1. rhombohedral STO [R-3]: HSE06 mean atomic volume 13.2 Å³ per atom [experiment: SrTiO3 (Pm-3m): volume 11.85 Å³/atom (diffraction)]
2. chalcopyrite magnesium germanium phosphide: LDA mean atomic volume 21.5 Å³ per atom